First-principles data

DFT-PBEsol gives orthorhombic Ba₂AuSbS₄ [Pmmm] (at p = 1.5 GPa) a cell length a of 4.135 Å, a D_calc of 5.629 g/cm³, an avg. NN distance r_NN of 2.746 Å, a d_min(Ba–first shell) of 2.849 Å and a volume change of -3.999 %. DFT-PBEsol gives monoclinic La₂PbSnS₆ [P2₁/c] a cell length a of 9.769 Å, a cell parameter along the b axis of 6.693 Å, a unit cell dimension c of 7.480 Å, a D_calc of 5.406 g/cm³, an avg. NN distance r_NN of 2.656 Å and a lattice parameter β (conventional cell) of 90.39 degrees. PBE+U predicts that orthorhombic Gd₂CrSbO₇ [Imma] has a cell length a of 7.330 Å, a cell parameter along the b axis of 7.398 Å and a unit cell dimension c of 10.36 Å. DFT-PBEsol gives tetragonal Ba₄Zr₃SnO₁₂ [P4/mmm] a cell length a of 4.173 Å, a unit cell dimension c of 16.61 Å, a D_calc of 6.508 g/cm³, an avg. NN distance r_NN of 2.247 Å, a d_min(Ba–first shell) of 2.913 Å and a longest Ba bond length in the first coordination shell of 2.965 Å. DFT-PBEsol gives trigonal ordered Cd₀.₅Zn₀.₅S [P3m1] (at p = 6 GPa) a cell length a of 3.825 Å, a unit cell dimension c of 6.415 Å, a D_calc of 4.941 g/cm³, an avg. NN distance r_NN of 2.318 Å and a ⟨d⟩ from the S site to its 4 NNs of 2.368 Å. DFT-PBE predicts that monoclinic ReMoO₅ [Cc] (at p = 8 GPa) has a cell length a of 12.64 Å, a cell parameter along the b axis of 4.744 Å, a unit cell dimension c of 5.336 Å, a D_calc of 7.685 g/cm³, an avg. NN distance r_NN of 1.871 Å and a d_min(Re–first shell) of 1.834 Å. DFT-PBEsol gives trigonal ordered Cd₀.₅Hg₀.₅Te [P3m1] (+1% (0001) biaxial strain) a cell length a of 4.642 Å, a unit cell dimension c of 7.475 Å, a D_calc of 6.763 g/cm³, an avg. NN distance r_NN of 2.828 Å, a d_min(Cd–first shell) of 2.827 Å and a longest Cd bond length in the first coordination shell of 2.827 Å. PBE+U gives olivine LiNiAsO₄ a cell length a of 10.43 Å, a cell parameter along the b axis of 5.983 Å and a unit cell dimension c of 4.924 Å. DFT-PBEsol predicts that trigonal Si₂CGe [P3m1] has a cell length a of 3.435 Å, a unit cell dimension c of 11.77 Å, a D_calc of 3.888 g/cm³, an avg. NN distance r_NN of 2.055 Å, a d_min(Si–first shell) of 1.896 Å and a longest Si bond length in the first coordination shell of 2.339 Å. DFT-PBE gives hexagonal TiSiC₂ [P6₃mc] (ε_[1-100] = -4.5%, uniaxial) a cell length a of 3.139 Å, a unit cell dimension c of 10.56 Å, a D_calc of 3.583 g/cm³, an avg. NN distance r_NN of 1.908 Å, a d_min(C–first shell) of 1.888 Å and a longest C bond length in the first coordination shell of 2.120 Å. r2SCAN+D3(BJ) predicts that ZnSiN2 [P-6m2] has a cell length a of 3.121 Å, a unit cell dimension c of 5.402 Å, a D_calc of 4.426 g/cm³, an avg. NN distance r_NN of 1.802 Å, a d_min(N–first shell) of 1.802 Å and a longest N bond length in the first coordination shell of 1.802 Å. DFT-PBE gives orthorhombic HfWSe₅ [Pmn2₁] (at p = 2.5 GPa) a cell length a of 4.870 Å, a cell parameter along the b axis of 5.062 Å, a unit cell dimension c of 16.65 Å, a D_calc of 6.126 g/cm³ and an avg. NN distance r_NN of 2.437 Å. DFT-PBE predicts that tetragonal CdIn₂SiO₆ [P4/mmm] (remark: doubtful) has a cell length a of 3.944 Å, a d_min(O–first shell) of 1.666 Å and a longest O bond length in the first coordination shell of 1.972 Å. DFT-r2SCAN predicts that CaCu5-type YCu₅ (-1% (0001) biaxial strain) has a cell length a of 4.958 Å, a unit cell dimension c of 4.064 Å, a D_calc of 7.804 g/cm³, an avg. NN distance r_NN of 2.545 Å, a d_min(Y–first shell) of 2.863 Å and a longest Y bond length in the first coordination shell of 3.205 Å. Experiment gives unstrained YCu5 (P6/mmm) a = 4.984, c = 4.117 Å (diffraction). DFT-PBE gives wurtzite cadmium selenide (ε_[0001] = +0.5%, uniaxial) a cell length a of 4.381 Å, a unit cell dimension c of 7.196 Å, a D_calc of 5.314 g/cm³, an avg. NN distance r_NN of 2.686 Å, a d_min(Se–first shell) of 2.686 Å and a longest Se bond length in the first coordination shell of 2.695 Å. In the lab, unstrained CdSe (P63mc) shows a = 6.05 Å and a density of 5.66 g/cm³. DFT-PBEsol gives orthorhombic ordered Ta₁.₅Nb₀.₅O₅ [Amm2] (-1.6% (001) biaxial strain) a cell length a of 7.026 Å, a cell parameter along the b axis of 7.035 Å, a unit cell dimension c of 9.589 Å, a D_calc of 5.576 g/cm³, an avg. NN distance r_NN of 1.866 Å and a d_min(Ta–first shell) of 1.862 Å.